Formula, Space group, System, Theory, Remark, Result, experiment
sodium copper arsenide NaCu₄As₂, No. 166, -, r²SCAN+rVV10, -, theoretical density 6.38 g/cm^3; decomposition energy (negative if stable) 7 meV atom⁻¹; atomization energy per atom 3.58 eV/atom; total DOS at the Fermi energy 0.28 per eV per atom, -
potassium praseodymium sulfide KPrS₂, No. 166, -, DFT-r2SCAN, -, theoretical density 3.57 g/cm^3; decomposition energy (negative if stable) -166 meV atom⁻¹, -
Tl2C2O4, P21/c, -, r²SCAN+rVV10, -, volume 15.2 Å3/atom, "volume 15.88 Å³/atom (296 K, diffraction)"
LaMnAl₃ intermetallic, No. 119, -, DFT-r2SCAN, -, theoretical density 4.33 g/cm^3; atomization energy per atom 3.98 eV/atom; total DOS at the Fermi energy 0.439 per eV per atom, -
Ca2MnOsO6, P21/m, -, DFT-r2SCAN, -, formation energy per atom -2.33 eV/atom, -
silver copper manganese oxide Ag₂CuMnO₄, No. 5, -, DFT-PBE, -, formation energy per atom -0.70 eV/atom, -
lanthanum cobalt oxide LaCoO₃, No. 8, -, r²SCAN+U, -, formation energy per atom -2.34 eV/atom, "LaCoO3 (R-3c): formation enthalpy -1232 kJ/mol (powder, 298.15 K, acid solution calorimetry)"
cobalt tungsten fluoride CoWF₆, No. 148, element: W, r²SCAN+U (U by linear response), -, "r2SCAN+U band gap (on-site term only, from r2SCAN linear response) 2.11 eV", -
ordered CoI₀.₅Br₁.₅, No. 17, -, a study of an altermagnet's splitting in HSE06 (with r²SCAN's k-mesh correction), from a coarse k-mesh, average altermagnetic splitting ⟨ΔE⟩ from HSE06 0.036 eV, -
barium thorium oxide BaThO₃, No. 140, -, DFT-r2SCAN, -, formation energy per atom -3.61 eV/atom, -
Li2ZrF6, P-31m, -, "r²SCAN+rVV10, at 300 K with vibrations", -, equilibrium volume at 300 K (r2SCAN + phonons) 11.05 Å3/atom, volume 11.12 Å³/atom (diffraction)
lithium nickel fluoride Li₅Ni₂F₁₂, No. 149, -, r²SCAN+U, -, magnetic moment 0.16 Bohr magnetons per atom, -
Br₆Hf₂Te, No. 2, -, r²SCAN+rVV10, -, formation energy per atom -1.44 eV/atom, -
Ba2Sb2Se5, P-3m1, -, DFT-HSE06, -, theoretical smallest direct gap 0.76 eV, -
UBC, Cmcm, -, DFT-PBE, -, theoretical density 12.19 g/cm^3; decomposition energy (negative if stable) -43 meV atom⁻¹; atomization energy per atom 7.25 eV/atom; total DOS at the Fermi energy 1.25 per eV per atom, -
Cl₂MoO₂, No. 42, -, DFT-PBE, -, theoretical density 2.71 g/cm^3; decomposition energy (negative if stable) -42 meV atom⁻¹; atomization energy per atom 4.59 eV/atom, Cl2MoO2 (phase not stated): density 3.31 g/cm³ (290 K)